We ran GGA-PBE on orthorhombic TaMo4 (Fmmm) and found that its lattice constant a is 3.188 angstrom, its b is 4.540 angstrom, its c-axis lattice parameter is 22.38 angstrom, its density is 11.58 g cm⁻³ and its average nearest-neighbour interatomic distance is 2.726 angstrom.
When hexagonal SrAgAs (P63/mmc) is calculated with DFT-LDA, the lattice constant a is 4.439 angstrom, the c-axis lattice parameter is 8.168 angstrom, the density is 6.442 g cm⁻³, the average nearest-neighbour interatomic distance is 2.801 angstrom, the minimum first-shell distance around As is 2.563 angstrom and the maximum distance from As to its first-shell neighbors is 2.563 angstrom. In the lab, it shows a = 4.529 Å (X-ray diffraction).
When orthorhombic lanthanum tantalate (+3% biaxial strain in the (001) plane) is calculated with GGA-PBE, the lattice constant a is 4.091 angstrom, the b is 15.44 angstrom, the c-axis lattice parameter is 5.539 angstrom, the density is 7.285 g cm⁻³, the average nearest-neighbour interatomic distance is 2.054 angstrom and the minimum first-shell distance around O is 1.924 angstrom. As measured, LaTaO4 (Cmc21) has a = 3.948, b = 14.688, c = 5.679 Å (diffraction, on the paper's own axes).
When rhombohedral ordered CoSi0.25Ge0.75 (R3) (+1% biaxial strain in the (0001) plane) is calculated with GGA-PBE, the lattice constant a is 6.568 angstrom, the c-axis lattice parameter is 7.841 angstrom, the density is 8.192 g cm⁻³, the average nearest-neighbour interatomic distance is 2.349 angstrom, the minimum first-shell distance around Ge is 2.387 angstrom and the maximum distance from Ge to its first-shell neighbors is 2.902 angstrom.
We ran GGA-PBE on NaZnHBr2 (Pmmm) (at 5 GPa) and found that its lattice constant a is 3.445 angstrom, its b is 3.647 angstrom, its c-axis lattice parameter is 7.287 angstrom, its density is 4.520 g cm⁻³, its average nearest-neighbour interatomic distance is 2.361 angstrom and its average of the 2 shortest interatomic distances from the Br site is 2.666 angstrom.
When orthorhombic ordered Sn0.25Si0.25Ge0.5 (Pmm2) is calculated with GGA-PBEsol, the lattice constant a is 4.103 angstrom, the b is 4.134 angstrom, the c-axis lattice parameter is 5.854 angstrom, the density is 4.884 g cm⁻³ and the average nearest-neighbour interatomic distance is 2.488 angstrom.
We ran GGA-PBEsol on trigonal ordered In0.5Al0.5N (P3m1) (-4.5% uniaxial strain along [0001]) and found that its lattice constant a is 3.352 angstrom, its c-axis lattice parameter is 5.204 angstrom, its density is 5.571 g cm⁻³, its average nearest-neighbour interatomic distance is 1.938 angstrom, its minimum first-shell distance around N is 1.842 angstrom and its maximum distance from N to its first-shell neighbors is 2.143 angstrom.
We ran GGA-PBEsol on monoclinic ordered Ge0.5Si2.5N4 (Pm) (-2% biaxial strain in the (001) plane) and found that its lattice constant a is 7.525 angstrom, its b is 2.880 angstrom, its c-axis lattice parameter is 7.753 angstrom, its density is 3.672 g cm⁻³, its average nearest-neighbour interatomic distance is 1.730 angstrom and its minimum first-shell distance around Si is 1.714 angstrom.
When trigonal Al6N5P (P3m1) is calculated with GGA-PBEsol, the lattice constant a is 3.203 angstrom, the c-axis lattice parameter is 15.86 angstrom, the density is 3.098 g cm⁻³ and the average nearest-neighbour interatomic distance is 1.932 angstrom.
When a sheet of Bi2ScSbSe2Te4 is calculated with GGA-PBE, the lattice constant a is 4.238 angstrom, the b is 7.418 angstrom, the average nearest-neighbour interatomic distance is 2.911 angstrom, the thickness excluding van der Waals radii is 7.277 angstrom, the minimum first-shell distance around Sb is 2.903 angstrom and the maximum distance from Sb to its first-shell neighbors is 3.294 angstrom.
When cubic spinel zinc indate (+2% uniaxial strain along [111]) is calculated with GGA-PBE, the lattice constant a is 9.082 angstrom, the density is 6.368 g cm⁻³, the average nearest-neighbour interatomic distance is 2.107 angstrom, the minimum first-shell distance around O is 2.059 angstrom, the maximum distance from O to its first-shell neighbors is 2.216 angstrom and the average Poisson strain is -0.544 %.
When hexagonal Pd6GeSi2 (P-62m) (+0.5% uniaxial strain along [11-20]) is calculated with r2SCAN meta-GGA, the lattice constant a is 6.546 angstrom, the c-axis lattice parameter is 3.510 angstrom, the density is 9.752 g cm⁻³, the average nearest-neighbour interatomic distance is 2.478 angstrom, the minimum first-shell distance around Ge is 2.507 angstrom and the maximum distance from Ge to its first-shell neighbors is 2.604 angstrom.
When tetragonal ordered PbZr0.5Ti0.5O3 (P4mm) (-3% uniaxial strain along [110]) is calculated with GGA-PBE, the lattice constant a is 3.919 angstrom, the c-axis lattice parameter is 9.528 angstrom, the density is 7.371 g cm⁻³, the average nearest-neighbour interatomic distance is 2.054 angstrom, the minimum first-shell distance around Ti is 1.749 angstrom and the maximum distance from Ti to its first-shell neighbors is 1.749 angstrom.
When ScGe2SbTe5 (P3m1) (+1.5% biaxial strain in the (0001) plane) is calculated with rev-vdW-DF2, the lattice constant a is 4.278 angstrom, the c-axis lattice parameter is 16.85 angstrom, the density is 5.907 g cm⁻³, the average nearest-neighbour interatomic distance is 2.947 angstrom, the minimum first-shell distance around Te is 2.900 angstrom and the maximum distance from Te to its first-shell neighbors is 3.269 angstrom.
When IrMoO5 (Amm2) is calculated with r2SCAN meta-GGA, the lattice constant a is 3.762 angstrom, the b is 3.924 angstrom, the c-axis lattice parameter is 12.39 angstrom, the density is 6.687 g cm⁻³, the average nearest-neighbour interatomic distance is 1.886 angstrom and the minimum first-shell distance around O is 1.771 angstrom.
We ran GGA-PBEsol on orthorhombic ordered Sc0.75In0.25N (Cmmm) and found that its lattice constant a is 6.355 angstrom, its b is 9.079 angstrom, its c-axis lattice parameter is 3.203 angstrom, its density is 5.494 g cm⁻³ and its average nearest-neighbour interatomic distance is 2.233 angstrom.
We ran GGA-PBE on InGaO3 (P63/mmc) and found that its lattice constant a is 3.367 angstrom, its c-axis lattice parameter is 12.21 angstrom, its density is 6.443 g cm⁻³ and its average nearest-neighbour interatomic distance is 2.016 angstrom. As measured, it has a = 3.31, c = 12.039 Å (diffraction).
We ran r2SCAN meta-GGA on monoclinic Ta2VNb3C6 (C2/m) and found that its lattice constant a is 13.68 angstrom, its b is 3.135 angstrom, its c-axis lattice parameter is 6.263 angstrom, its density is 9.696 g cm⁻³, its average nearest-neighbour interatomic distance is 2.184 angstrom and its conventional unit-cell parameter β is 103.1 deg.
When ScAlIn2O6 (R3) (-1.5% uniaxial strain along [0001]) is calculated with GGA-PBEsol, the lattice constant a is 5.294 angstrom, the c-axis lattice parameter is 13.78 angstrom, the density is 5.924 g cm⁻³, the average nearest-neighbour interatomic distance is 1.981 angstrom, the minimum first-shell distance around Sc is 2.042 angstrom and the maximum distance from Sc to its first-shell neighbors is 2.185 angstrom.
When orthorhombic ordered Ge0.5Si0.5O2 (Cmmm) is calculated with GGA-PBE, the lattice constant a is 6.144 angstrom, the b is 6.207 angstrom, the c-axis lattice parameter is 2.809 angstrom, the density is 5.106 g cm⁻³ and the average nearest-neighbour interatomic distance is 1.829 angstrom.
When beta-gallium oxide (-2% biaxial strain in the (100) plane) is calculated with GGA-PBEsol, the lattice constant a is 12.54 angstrom, the b is 2.989 angstrom, the c-axis lattice parameter is 5.697 angstrom, the density is 5.976 g cm⁻³, the average nearest-neighbour interatomic distance is 1.857 angstrom and the minimum first-shell distance around Ga is 1.830 angstrom. When Ga2O3 (beta (monoclinic), C2/m) is measured, a = 12.2 Å (300 K, on the paper's own axes). When unstrained Ga2O3 (beta, C2/m) is measured, the density is 5.88 g/cm³.
We ran GGA-PBEsol on orthorhombic ordered Si0.1Ge0.9 (Imm2) and found that its lattice constant a is 4.010 angstrom, its b is 20.01 angstrom, its c-axis lattice parameter is 5.649 angstrom, its density is 4.997 g cm⁻³, its average nearest-neighbour interatomic distance is 2.439 angstrom and its minimum first-shell distance around Si is 2.409 angstrom.
We ran GGA-PBE on trigonal KAuSeO6 (P312) and found that its lattice constant a is 5.118 angstrom, its c-axis lattice parameter is 6.109 angstrom, its density is 4.926 g cm⁻³, its average nearest-neighbour interatomic distance is 1.962 angstrom, its minimum first-shell distance around Au is 2.034 angstrom and its maximum distance from Au to its first-shell neighbors is 2.034 angstrom.
We ran GGA-PBE on CsAlSeTe (Fmmm) (+1.5% uniaxial strain along [010]) and found that its lattice constant a is 6.992 angstrom, its b is 12.61 angstrom, its c-axis lattice parameter is 13.08 angstrom, its density is 4.223 g cm⁻³, its average nearest-neighbour interatomic distance is 2.772 angstrom and its minimum first-shell distance around Cs is 3.496 angstrom.
When trigonal Mg2ZnO3 (P-3m1) (+1.6% uniaxial strain along [0001]) is calculated with r2SCAN meta-GGA, the lattice constant a is 2.982 angstrom, the c-axis lattice parameter is 7.423 angstrom, the density is 4.705 g cm⁻³, the average nearest-neighbour interatomic distance is 2.111 angstrom, the minimum first-shell distance around O is 2.102 angstrom and the maximum distance from O to its first-shell neighbors is 2.143 angstrom.
We ran GGA-PBE on rhombohedral ordered Mg0.5Zn0.5Si0.5Ge0.5O3 (R3) (+1.5% biaxial strain in the (0001) plane) and found that its lattice constant a is 4.983 angstrom, its c-axis lattice parameter is 13.80 angstrom, its density is 4.808 g cm⁻³, its average nearest-neighbour interatomic distance is 1.878 angstrom, its minimum first-shell distance around Ge is 1.895 angstrom and its maximum distance from Ge to its first-shell neighbors is 1.987 angstrom.
We ran GGA-PBE on monoclinic TaW3 (P2/m) and found that its lattice constant a is 2.786 angstrom, its b is 4.540 angstrom, its c-axis lattice parameter is 5.324 angstrom, its density is 18.35 g cm⁻³, its average nearest-neighbour interatomic distance is 2.774 angstrom and its conventional unit-cell parameter β is 100.2 deg.
We ran PBE+U on La3CoPbO8 (Cmcm) and found that its lattice constant a is 5.968 angstrom, its b is 17.96 angstrom and its c-axis lattice parameter is 7.682 angstrom.
We ran GGA-PBEsol on tetragonal AuCuAl4 (I422) (-1% uniaxial strain along [001]) and found that its lattice constant a is 6.167 angstrom, its c-axis lattice parameter is 5.016 angstrom, its density is 6.413 g cm⁻³, its average nearest-neighbour interatomic distance is 2.606 angstrom, its minimum first-shell distance around Al is 2.655 angstrom and its maximum distance from Al to its first-shell neighbors is 2.662 angstrom.
When Si7C (P-43m) is calculated with r2SCAN meta-GGA, the lattice constant a is 5.169 angstrom, the density is 2.508 g cm⁻³ and the average nearest-neighbour interatomic distance is 2.130 angstrom.
When Ti2ZrSnO8 (I-4) is calculated with GGA-PBEsol, the lattice constant a is 4.930 angstrom, the c-axis lattice parameter is 10.52 angstrom, the density is 5.635 g cm⁻³, the average nearest-neighbour interatomic distance is 1.895 angstrom, the minimum first-shell distance around Ti is 1.844 angstrom and the maximum distance from Ti to its first-shell neighbors is 1.861 angstrom.
We ran GGA-PBE on tetragonal Ni3Zn2Al (P4/mmm) and found that its lattice constant a is 2.769 angstrom, its c-axis lattice parameter is 9.447 angstrom, its density is 7.651 g cm⁻³ and its average nearest-neighbour interatomic distance is 2.497 angstrom.